| compound | symmetry | case | lab value | functional | result |
|---|---|---|---|---|---|
| CdHgS₂ | Cm, monoclinic | V_S× defect (site 1 of 6), 36-atom cell, from the pure elements | - | PET-OMat-S (machine-learned potential) | formation energy 1.65 eV |
| Ag₃Ca₃PAs₂ | P3, trigonal | V_As× defect (next to 3 Ag and 6 Ca), 27-atom cell, from the pure elements | - | GGA-PBEsol | formation energy 3.38 eV |
| Ga₂NP(112̄0) surface | P3m1, trigonal | 3.5 Å film | - | GGA-PBEsol | surface energy 0.39 J/m² |
| Zr3TiN2 | Amm2 | - | - | r2SCAN meta-GGA | formation energy -1.37 eV per atom |
| 2H-GaS | - | Liᵢ× defect, 32-atom cell, Ga-rich | - | SevenNet-l3i5+D3(BJ) (machine-learned potential) | formation energy -1.86 eV |
| rhombohedral Ca3SiO5 | R3m | N substituting for O (site 1 of 9), 1 in 15 | - | PBE+D3(BJ) | net spin moment of the cell 1 μB; largest spin moment on one atom 0.583 μB |
| Al₂Ru₄NbTi | R3̄m, rhombohedral | - | - | GGA-PBEsol | lowest optical phonon at the zone centre (negative if imaginary) 145.2 cm⁻¹ |
| orthorhombic Sb2Se3 | Pnma | sheet, 2 layers | - | TPSS | electron effective mass 0.20 electron masses |
| LiBGeO₄(100) surface | I4̄, tetragonal | 4.5 Å film | - | GGA-PBE | ionization energy 7.25 eV |
| HfNI | R-3m | sheet, 3 layers | - | r2SCAN meta-GGA | calculated band gap 1.21 eV |
| SnTiCdMgO₆ | R3, rhombohedral | - | - | MACE-MPA-0+D3(BJ) (machine-learned potential) | volume 11.7 Å³ per atom |
| CuCo₂S₄ | Fd3̄m, cubic | - | band gap 0 eV (a metal, no gap) | DFT-LDA | calculated band gap 0.00 eV |